HSE06@PBE gives a neutral Se antisite on the Si site (site 2 of 2) in Ba1 Hg2 Se7 Si2 (Pc, monoclinic) (cell size N_atoms = 24) a calculated widest gap near the Fermi level of 1.467 eV and a calculated gap between filled and empty levels of 1.467 eV.

DFT (PBE) predicts that a two-dimensional (2D) nanosheet of Hf1 S1 Se1 (P3m1, trigonal) (2-layer-thick film) has an electron affinity of 5.05 eV.

DFT (PBEsol) gives the neutral Si vacancy (site 1 of 5) in Ge1 N8 Si5 (Pm, monoclinic) (28 atoms per supercell, pure elements as reference) a formation energy of 11.79 eV.

HSE06@PBE gives willemite-II trisilicon tetranitride (I-43d, cubic) a calculated band gap of 5.49 eV. In experiments on Si3N4 (amorphous), the band gap is 5.0 eV (stoichiometric).

RPBE gives Fe1 Ge2 O6 Ta1 (Fm-3m, cubic) a magnetic moment of 0.10 μB/atom.

LAK predicts that Ge-site Al in phenacite-type germanium(IV) nitride (dopant: Al, 16.7%) (remark: doubtful) has a net spin moment of the cell of 0.000 μB and a largest spin moment on one atom of 0.000 μB.

DFT (PBE) predicts that the neutral C vacancy in C1 In1 Ti2 (P6₃/mmc, hexagonal) (32 atoms per supercell, pure elements as reference) (remark: doubtful: it includes the strain energy of another functional's geometry) has a formation energy of 3.29 eV.

PBE+D3(BJ) gives the (010) surface plane of Mg1 O4 Zn3 (Cm, monoclinic) (6.5 Å thick) an electron affinity of 4.12 eV.

PET-OMat-S+D3(BJ) (machine-learned potential) predicts that Au2 Cl5 I1 Rb2 (P1, triclinic) has a formation energy of -1.20 eV/atom.

DFT (PBE) predicts that a neutral Zr self-interstitial in NaCl-type zirconium monoarsenide (cell size N_atoms = 32) has a density of states within about 0.4 eV of the Fermi level of 0.554 states/eV per atom.

HSE06@PBE gives the (111) surface plane of antifluorite lithia (10.7 Å thick) an ionization potential of 5.22 eV.

DFT-LDA predicts that As2 Ni4 Zr1 (P4₂/mnm, tetragonal) has a density of states within about 0.4 eV of the Fermi level of 0.730 states/eV per atom.

MACE-MPA-0+D3(BJ) (machine-learned potential) gives Mo1 Si6 W2 (C222, orthorhombic) a formation energy of -0.49 eV/atom.

DFT (PBE) predicts that Ge1 Si4 Sn3 (Pmm2, orthorhombic) has a volume of 26.2 Å³/atom.

DFT (PBE) predicts that a neutral O interstitial defect in molybdenum mononitride (P6₃/mmc, hexagonal) (32-atom cell, Mo-rich growth conditions) has a formation energy of 2.99 eV.

r2SCAN+SOC predicts that the (100) surface of ZrTiN (Cmmm) (3.5 Å film) has a work function of 3.78 eV.

HSE06@PBE gives As1 Ga3 P1 Sb1 (Imm2, orthorhombic) a calculated band gap of 0.77 eV.

DFT-LDA predicts that alpha-titanium (P6₃/mmc, hexagonal) has a volume of 16.2 Å³/atom. In experiments on it, the volume is 17.66 Å³/atom (diffraction).

DFT (PBE) gives the (111) surface plane of L12 VPt₃ (11.3 Å thick) a work function of 5.21 eV.

DFT (PBEsol) gives Ni-site Pd (site 4 of 4) in Ni7 Pt1 (C2/m, monoclinic) (dopant: Pd, 14.3%) a lattice constant a of 8.804 Å, a lattice constant b of 5.084 Å, a lattice constant c of 4.389 Å, a mean distance from the doped site to its 12 nearest neighbours of 2.557 Å and a change in volume per atom of 4.874 %.

optB88-vdW predicts that a neutral Te antisite on the Nb site in Nb1 Se2 Te2 W1 (P3m1, trigonal) (24 atoms per supercell, pure elements as reference) (remark: doubtful: it includes the strain energy of another functional's geometry) has a formation energy of 3.96 eV.

DFT (PBE) predicts that the (001) surface plane of MnP-type zirconium monotelluride (Pnma, orthorhombic) (3.5 Å thick) has a density of states within about 0.2 eV of the Fermi level of 1.814 states/eV per atom.

DFT (PBEsol) gives the (010) surface of Ca2Ge2Se3Te3 (Cm) (9.6 Å film) a surface energy of 0.26 J/m2.

r2SCAN+rVV10 gives a sheet of GeBi2Se2Te2 (R3m) (2 layers) (remark: doubtful) a work function of 4.12 eV.

DFT (PBE) gives the (010) surface plane of Ga2 In1 N3 (Cm, monoclinic) (5.0 Å thick) a surface energy of 1.50 J/m2.

r2SCAN meta-GGA predicts that Ni4ZnCdO8 (I-4) has a magnetic moment of 0.29 μB/atom.

TPSS gives Au-site Ag in Au1 Si3 Sr1 (I4mm, tetragonal) (site fraction 1/5) a density of states within about 0.4 eV of the Fermi level of 0.284 states/eV per atom.

PET-OMAD-S (machine-learned potential) predicts that the (100) surface plane of Ge2 Si3 Sn1 (Imm2, orthorhombic) (4.1 Å layer with hydrogen surface passivation) has a surface energy relative to the bulk and H2 molecules of 0.233 J/m².

HSE06@PBE gives InAl2P3 (P3m1) a calculated smallest direct gap of 2.542 eV.

WC predicts that the (010) surface plane of orthorhombic platinum monogermanide (5.6 Å thick) (remark: doubtful: it includes the strain energy of another functional's geometry) has a surface energy of 1.49 J/m2.

DFT (PBEsol) gives Ti substituting for Ta in TaW2N3 (R32) (under +2% of biaxial strain in the (0001) plane, 1 in 4) a lattice constant a of 5.082 Å, a lattice constant c of 8.429 Å, a mean distance from the doped site to its 6 nearest neighbours of 2.187 Å and a change in volume per atom of -0.731 %.

DFT-LDA gives a sheet of InGaSeTe (P3m1) (3 layers) a cleavage energy of 0.16 J/m2.